First-principles data

formula	symmetry	case	method	atomic volume [Å³ per atom]	lab value
LaLuNSeF	#12	-	r2SCAN+SOC	20.4	-
SnGe4C	#119	+0.75% biaxial strain in the (001) plane	GGA-PBEsol	20.6	-
Cd3HgSe2Te2	P3m1	-	AM05	31.7	-
Nb2Cr3Co	R-3m	-	HSE	13.2	-
V2In	#139	-	PET-MAD-S 1.6 (machine-learned potential)	15.8	-
NbW	Pmm2	-	GGA-PBEsol	16.8	-
CaGa2S2Se2	Cccm	-	GGA-PBEsol	22.9	-
MoSeTe	P3m1	-	rVV10	23.8	-
NiAg7	Fm-3m	-	HISS	16.8	-
Cu2MnSiSe4	#121	-	GGA-PBEsol	21.0	-
Rh5Cd	#123	+2.4% uniaxial strain along [110]	r2SCAN+rVV10	14.5	-
Mn2CoAl	#216	+1% uniaxial strain along [001]	r²SCAN	12.9	-
La2Zn2PSbO2	#99	+3% uniaxial strain along [100]	GGA-PBEsol	19.2	-
MgInAlTe4	#82	-2% uniaxial strain along [100]	r²SCAN	34.1	-
ordered Cd0.2Zn0.8Se0.8Te0.2	#44	at 0.5 GPa	r²SCAN	24.8	-
η-AuSn4	Ccce	-0.8% uniaxial strain along [001]	r2SCAN+SOC	25.3	unstrained AuSn4 (Aea2): volume = 24.84 Å³/atom (diffraction)
IrAl3	#223	-	rVV10	14.9	-
Sn2SiSe6	#148	-	DFT-LDA	23.4	-
Sc3AsS2	#71	-	DFT-LDA	17.4	-
Ti2GeO	#160	-	r2SCAN+D3(BJ)	12.5	-
HfSH2	#31	-	GGA-PBEsol	10.6	-
Mg4PAsI2	P2/m	-	PET-MAD-S 1.6+D3(BJ) (machine-learned potential)	23.7	-
ordered In0.25Ga0.75P	#25	-	r2SCAN+D4	21.3	-
CuIn2AsTe2	#119	-	GGA-PBEsol	29.1	-
CaLaAuZn	#216	-	vdW-DF-cx	24.4	-
ordered SbSeBr0.25Cl0.75	#156	-	MACE-MPA-0+D3(BJ) (machine-learned potential)	29.8	-
Ca6HfO8	#225	-	revPBE0+SOC	14.7	-
ordered WReS3.5Se0.5	#156	-	rVV10	18.8	-
ordered In0.6Al0.4P0.6As0.4	#160	-	GFN1-xTB (tight binding)	24.5	-
BaZnBiF	P4/nmm	-	r²SCAN	25.1	-
La2RhTe	R-3m	-	GGA-PBEsol	29.0	-
wurtzite InAs	P63mc	+2% uniaxial strain along [11-20]	r²SCAN	28.7	unstrained InAs (F-43m): volume = 27.79 Å³/atom (diffraction)